Q: What does SevenNet-0 (machine-learned potential) give for AcAg2BSeS3 (space group P1)?
A: The formation enthalpy is -0.83 eV/atom.

Q: What does PET-OMat-S (machine-learned potential) give for Li6AsSb (space group P-6m2)?
A: The formation enthalpy is -0.66 eV/atom.

Q: What does HSE06 give for HfZrMoZn (space group P4mm)?
A: The formation enthalpy is -0.17 eV/atom.

Task: estimate the LDA result for Na4In2PSb (space group Amm2) (remark: doubtful: it includes the strain energy of another functional's geometry).
Answer: formation enthalpy -0.16 eV/atom

Task: estimate the PBEsol result for Zr3HfAl8 (space group P3m1).
Answer: formation enthalpy -0.53 eV/atom

Task: estimate the PET-MAD-S 1.6 (machine-learned potential) result for Sn2Si4GeC (space group Cmm2).
Answer: formation enthalpy 0.33 eV/atom

Task: estimate the LDA result for Ge2InSbSe5 (space group R3m).
Answer: formation enthalpy -0.28 eV/atom

Q: What does r2SCAN give for RbHgInBr6 (space group P312)?
A: The formation enthalpy is -1.20 eV/atom.

Q: What does LDA give for Sr2ZrTiO6 (space group C2/m) (remark: doubtful: it includes the strain energy of another functional's geometry)?
A: The formation enthalpy is -3.64 eV/atom.

Q: What does r²SCAN+D3(BJ) give for Hf3S2SeTe3 (space group R3)?
A: The formation enthalpy is -1.37 eV/atom.

Q: What does SCAN give for In3GaTeSeS2 (space group Cm) (remark: doubtful: it includes the strain energy of another functional's geometry)?
A: The formation enthalpy is -0.58 eV/atom.

Task: estimate the LDA result for chalcopyrite ZnGeSb2.
Answer: formation enthalpy 0.02 eV/atom

Q: What does r2SCAN give for HfZrLiZn (space group P4mm)?
A: The formation enthalpy is 0.07 eV/atom.

Q: What does PET-OMat-S (machine-learned potential) give for AgPt2Ga (space group I4/mmm)?
A: The formation enthalpy is -0.32 eV/atom.

Q: What does MS0 give for Sr2La2O2Te3 (space group C2/m)?
A: The formation enthalpy is -2.41 eV/atom.

Task: estimate the PBEsol result for AgGaSSe (space group I2_12_12_1).
Answer: formation enthalpy -0.47 eV/atom

Q: What does HSE06 give for FrCsAg2Te2 (space group P-3m1)?
A: The formation enthalpy is -0.76 eV/atom.

Task: estimate the r2SCAN result for alpha-cristobalite-like CO2.
Answer: formation enthalpy -0.92 eV/atom

Task: estimate the PBEsol+D3(BJ) result for InAl2P2As (space group I-4m2).
Answer: formation enthalpy -0.34 eV/atom

Task: estimate the r2SCAN result for AuLi3 (space group Pm-3m).
Answer: formation enthalpy -0.35 eV/atom

Task: estimate the r²SCAN+D3(BJ) result for Na3Br2Cl (space group Cmcm) (remark: doubtful: it includes the strain energy of another functional's geometry).
Answer: formation enthalpy -2.01 eV/atom

Q: What does MACE-MPA-0 (machine-learned potential) give for Cu3Al5 (space group Amm2)?
A: The formation enthalpy is -0.08 eV/atom.

Task: estimate the HSE06 result for scheelite LuNbO4 (remark: doubtful: it includes the strain energy of another functional's geometry).
Answer: formation enthalpy -3.26 eV/atom

Q: What does PBEsol give for HfTiO4 (space group P-421m)?
A: The formation enthalpy is -3.29 eV/atom.
Experimentally, HfTiO4 (orthorhombic alpha-PbO2 type, disordered, Pbcn) has a formation enthalpy of -2034 kJ/mol (powder, 298 K, oxide-melt solution calorimetry with tabulated oxide enthalpies).

Task: estimate the PET-OMAD-S (machine-learned potential) result for BaSrCdAs2 (space group Cmc2_1).
Answer: formation enthalpy -0.98 eV/atom

Q: What does r²SCAN+D3(BJ) give for VGe3S8 (space group Immm) (remark: not the ground state; doubtful)?
A: The formation enthalpy is -0.36 eV/atom.

Q: What does HSE06+D3(BJ) give for Hf2ZrS2TeSe3 (space group Cm) (remark: doubtful: it includes the strain energy of another functional's geometry)?
A: The formation enthalpy is -1.54 eV/atom.

Task: estimate the r²SCAN+SOC result for In4Sb3Se (space group I-42m).
Answer: formation enthalpy -0.25 eV/atom

Task: estimate the PET-OMat-S (machine-learned potential) result for MnCoNiIn (space group F-43m).
Answer: formation enthalpy -0.04 eV/atom

Q: What does PBEsol give for KGaGeSe2S2 (space group C2)?
A: The formation enthalpy is -0.68 eV/atom.

Task: estimate the PBEsol result for Sr4P2ClBr (space group P2/m).
Answer: formation enthalpy -1.68 eV/atom

Q: What does MACE-MPA-0 (machine-learned potential) give for Ta2GeC (space group P6_3/mmc)?
A: The formation enthalpy is -0.52 eV/atom.